DFT results

Task: estimate the PBE0@PBE result for HfPtSi [F-43m] (+2% biaxial strain in the (110) plane, other dimensions held).
Answer: calculated band gap 1.91 eV

Q: What does HSE06@PBE give for ordered CsTa0.5Nb0.5O3 [Pmm2, orthorhombic] (-3.6% biaxial strain parallel to (001))?
A: The calculated band gap is 3.90 eV.

Task: estimate the r²SCAN+D4 result for GaBPAs [P3m1, trigonal] (remark: doubtful: the gap is so narrow that the bands may be crossed or inverted).
Answer: calculated band gap 0.05 eV

Task: estimate the HSE06@PBE result for ordered Hf0.5Zr0.5GeO4 [Pmm2, orthorhombic] (pressure: 4 GPa).
Answer: calculated band gap 2.56 eV

Task: estimate the LDA result for an ultrathin sheet of GeSb2S4 (remark: doubtful: the gap is so narrow that the bands may be crossed or inverted).
Answer: calculated band gap 0.02 eV

Task: estimate the PBEsol result for GePdO2 [P4/mmm].
Answer: calculated band gap 0.00 eV

Task: estimate the RPBE result for Sr2SbF [P4/mmm, tetragonal].
Answer: calculated band gap 0.59 eV

Task: estimate the PBE result for Fe3Co2 [I4/mmm, tetragonal].
Answer: calculated band gap 0.00 eV

Task: estimate the HSE06@PBE result for GeSi2O6 [C2, monoclinic] (+1% [001] uniaxial strain).
Answer: calculated band gap 6.46 eV

Q: What does r²SCAN+D3(BJ) give for orthorhombic SiS2 [Ibam]?
A: The calculated band gap is 3.09 eV.

Q: What does GW (G0W0@PBE) give for PbTiO2Te [P4mm, tetragonal]?
A: The calculated band gap is 1.26 eV.

Task: estimate the HSE06@PBE result for KLiNb2O6 [R32] (at 16 GPa).
Answer: calculated band gap 4.03 eV

Task: estimate the WC result for ordered Hf0.25Ti0.75O2 [C2/m, monoclinic] (-0.75% [001] uniaxial strain).
Answer: calculated band gap 1.84 eV

Q: What does HSE06@PBE give for GeSiN2O [Cc, monoclinic] (-1.5% biaxial strain parallel to (010))?
A: The calculated band gap is 5.61 eV.

In experiments on BaSnO3 (Pm-3m), the band gap is 3.17 eV (cubic perovskite, single crystal, 5 K, optical absorption).
Task: estimate the HSE06@PBE result for perovskite barium stannate.
Answer: calculated band gap 2.50 eV

Q: What does PBEsol give for an ultrathin sheet of Ni2PClBr2 (uniaxially strained in-plane by +3%, normal to a shortest lattice vector, remaining dimensions unchanged)?
A: The calculated band gap is 0.00 eV.

Q: What does GLLB-SC give for a sheet of PbHgSe2 (+0.75% biaxial strain in its plane)?
A: The calculated band gap is 0.78 eV.

Q: What does HSE06@PBE give for antifluorite lithium telluride?
A: The calculated band gap is 3.13 eV.

Q: What does LDA give for an ultrathin sheet of germanium selenide?
A: The calculated band gap is 0.51 eV.

Task: estimate the HSE06 result for ordered Hf0.5Zr0.5O2 [Pmmn, orthorhombic].
Answer: calculated band gap 5.83 eV

Task: estimate the HSE06 result for ordered AlSe0.75S0.25 [P3m1, trigonal].
Answer: calculated band gap 1.85 eV

Q: What does PBEsol give for ordered Cd0.75Zn0.25Se [P3m1, trigonal] (uniaxial ε_[11-20] = +4.5%, ε_⊥ = 0)?
A: The calculated band gap is 0.45 eV.

Task: estimate the PBEsol result for V2MnNi [P4/mmm, tetragonal].
Answer: calculated band gap 0.00 eV

Q: What does GW (G0W0@PBE) give for TaNbO5 [Pm, monoclinic] (+3% biaxial strain parallel to (001))?
A: The calculated band gap is 2.47 eV.

Task: estimate the HSE06@PBE result for Al6PAs3Sb2 [Cm, monoclinic] (pressure: 8 GPa).
Answer: calculated band gap 1.13 eV

In the lab, HfSiO4 (amorphous) shows a band gap of 6.0 eV.
Q: What does PBE0 give for HfSiO4 [F-43m]?
A: The calculated band gap is 7.03 eV.

Q: What does GFN1-xTB (tight binding) give for ordered Ge0.5625Si0.4375 [Pm, monoclinic] (-2.4% biaxial strain parallel to (100))?
A: The calculated band gap is 0.00 eV.

In experiments on Si0.5Ge0.5 (alloy, amorphous), the optical gap is 1.43 eV (film, hydrogenated a-Si,Ge:H, about 50 at.% Ge, magnetron sputtered, Tauc plot).
Task: estimate the LAK result for wurtzite Si0.5Ge0.5 (+1.2% biaxial strain parallel to (11-20)).
Answer: calculated band gap 0.95 eV

Task: estimate the HSE06@PBE result for InGaSe2 [P3m1] (-0.75% biaxial strain in the (0001) plane).
Answer: calculated band gap 1.35 eV

Q: What does PBEsol give for ordered Mg0.875Zn0.125O [P2/m, monoclinic] (+3% biaxial strain parallel to (010))?
A: The calculated band gap is 3.10 eV.

Q: What does PBE+D3 give for RbAlO2 [Fd-3m] (-1.6% biaxial strain in the (111) plane)?
A: The calculated band gap is 3.47 eV.

Experiment gives SiC (F-43m) a band gap of 2.2 eV (3C, 298 K).
Task: estimate the PBEsol result for 3C-silicon carbide [F-43m, cubic].
Answer: calculated band gap 1.24 eV